| crystal | symmetry | system | functional | remark | result | lab value |
|---|---|---|---|---|---|---|
| CH6N4O4 | P21/c | P = 2 GPa | r2SCAN+D3(BJ) | - | calculated E_g^dir 2.554 eV | - |
| SrHOF | P63mc | - | HSE06 | - | cell volume per atom 13.7 Å³/atom | - |
| Ba2LaIrO6 | C2/m | - | N12 | - | density of states within about 0.2 eV of the Fermi energy 0.388 states/eV per atom; spin polarization near E_F -95.62 %; highest spin magnetic moment among all atomic sites 1.110 Bohr magnetons | - |
| BaSbO3 | C2/m | +2.25% uniaxial strain along [001] | r2SCAN | - | m_e* 0.26 m_0 | - |
| PtRhNiAl3 | Cmmm | - | HSE06 | - | calculated bandgap 0.00 eV | - |
| CsBe2I5 | C2 | - | GAM | - | m_e* 0.32 m_0 | - |
| TaSiC2 | P3m1 | under biaxial strain of +1.6% in the (0001) plane | rev-vdW-DF2 | - | density of states within about 0.4 eV of the Fermi energy 0.317 states/eV per atom | - |
| delta-Al3Ni2 | P-3m1 | under +4.5% shear between [1-100] and [11-20] | PBEsol | - | density of states within about 0.2 eV of the Fermi energy 0.267 states/eV per atom; energy difference ΔE with respect to the unstrained lattice 7.065 meV per atom; τ 3.742 GPa | - |
| La4PSe3 | I4/mmm | - | r2SCAN | - | density of states within about 0.2 eV of the Fermi energy 0.489 states/eV per atom | - |
| Ca3SiO | Imma | +2% strain applied along the [100] axis | evGW@r2SCAN | - | calculated bandgap 0.89 eV | unstrained Ca3SiO (Imma): band gap 0.87 eV (powder, diffuse reflectance) |
| Hf4C3Se | Cmmm | - | vdW-DF-C09 | - | density of states within about 0.2 eV of the Fermi energy 0.254 states/eV per atom | - |
| NiVO4 | P2/c | P = 3 GPa | PBEsol | - | total magnetic moment per atom 0.15 μ_B/atom | - |
| TaCoNiAl | F-43m | - | EAM (force field) | without LO-TO splitting | maximum zone-center phonon frequency (no LO-TO splitting) 275 cm-1 | - |
| Ta5S8 | C2/m | at 6 GPa | LDA | - | density of states within about 0.4 eV of the Fermi energy 0.347 states/eV per atom | - |
| HfPdMnGa | F-43m | - | HSE06 | without LO-TO splitting | maximum zone-center phonon frequency (no LO-TO splitting) 231 cm-1 | - |
| Mg2PN3 | Cmc21 | - | RS-DDH | - | strong-absorption onset (α = 10 μm⁻¹) 7.017 eV; R(589 nm) 9.858 %; optical constant n at 589 nm 1.915; extinction coefficient k at 589 nm 0.000; optical constant n at 193 nm 2.321; extinction coefficient k at 193 nm 0.002 | - |